Calculated properties

PBE+D3 run on BiSbSe₂I₂ (space group Pmn2₁) (remark: doubtful: it includes the strain energy of another functional's geometry) finished: formation energy = -0.6 eV per atom
DFT (PBE) run on ordered Sn₀.₇₅Ge₀.₂₅O₂ (space group P2) (remark: doubtful: it includes the strain energy of another functional's geometry) finished: formation energy = -1.6 eV per atom
DFT (PBEsol) run on ZrTiO4 (space group Pmc21) finished: formation energy = -3.2 eV per atom; vs measured: ZrTiO4 (orthorhombic alpha-PbO2 type, disordered, Pbcn): formation enthalpy = -2015 kJ/mol (powder, 298 K, oxide-melt solution calorimetry with tabulated oxide enthalpies)
WC run on MnFeTi₂O₆ (space group R3) (remark: doubtful: it includes the strain energy of another functional's geometry) finished: formation energy = -2.3 eV per atom
PET-OMat-S (machine-learned potential) run on PdAuSn₆Bi₂ (space group P2) finished: formation energy = -0.1 eV per atom
SevenNet-0+D3(BJ) (machine-learned potential) run on TiSiN2O (space group Cc) finished: formation energy = -1.8 eV per atom
SevenNet-l3i5 (machine-learned potential) run on ordered PtGe₀.₅Si₀.₅ (space group Pmn2₁) finished: formation energy = -0.6 eV per atom
vdW-DF-cx run on Ni₃Ag₃Sn₂ (space group Amm2) finished: formation energy = 0.1 eV per atom
MACE-MPA-0 (machine-learned potential) run on NiW₂ (space group Fm3̄m) finished: formation energy = 0.8 eV per atom
DFT (PBEsol) run on Pb4Mn4PAs3 (space group Pmm2) finished: formation energy = -0.1 eV per atom
PET-OMat-S (machine-learned potential) run on CoRh4Al5 (space group P4/m) finished: formation energy = -1.0 eV per atom
DFT (PBEsol) run on Rb₂Sn₂O₅ (space group P4/mmm) (remark: doubtful: it includes the strain energy of another functional's geometry) finished: formation energy = -1.5 eV per atom
r2SCAN+D3(BJ) run on Ga₂GeSiO₇ (space group Cm) (remark: doubtful: it includes the strain energy of another functional's geometry) finished: formation energy = -2.2 eV per atom
DFT (LDA) run on ordered MoSe₁.₇₅Te₀.₂₅ (space group Cm) (remark: doubtful: it includes the strain energy of another functional's geometry) finished: formation energy = -0.6 eV per atom
PET-OMat-S (machine-learned potential) run on Cr3Pt (space group P63/mmc) finished: formation energy = 0.0 eV per atom
SevenNet-l3i5 (machine-learned potential) run on Ag₂CuIn₃Sn₂ (space group Pm) (remark: doubtful: it relaxed to a cell whose proportions differ from the given one's by over 8%) finished: formation energy = 0.0 eV per atom
AM05 run on Ni₃Ga (space group Pm3̄m) (remark: doubtful: it includes the strain energy of another functional's geometry) finished: formation energy = -0.3 eV per atom
MACE-MPA-0 (machine-learned potential) run on Fe₂Co₂PtNi₃ (space group P4mm) finished: formation energy = -0.1 eV per atom
SevenNet-l3i5 (machine-learned potential) run on LiZrNbCu (space group Pmm2) (remark: doubtful: it relaxed to a cell whose proportions differ from the given one's by over 8%) finished: formation energy = 0.2 eV per atom
PET-OMat-S (machine-learned potential) run on CrMn3Ge4 (space group R3) finished: formation energy = -0.1 eV per atom
DFT (PBEsol) run on Rh₃Ag₃Sb₂ (space group P4mm) finished: formation energy = -0.1 eV per atom
DFT (r2SCAN) run on SnCuPF (space group P4/mmm) finished: formation energy = -0.7 eV per atom
MACE-MPA-0 (machine-learned potential) run on PbTiO₂Se (space group Pmm2) (remark: doubtful: it includes the strain energy of another functional's geometry) finished: formation energy = -1.8 eV per atom
DFT (PBEsol) run on Sc₂YAlO₆ (space group R3) (remark: doubtful: it includes the strain energy of another functional's geometry) finished: formation energy = -3.5 eV per atom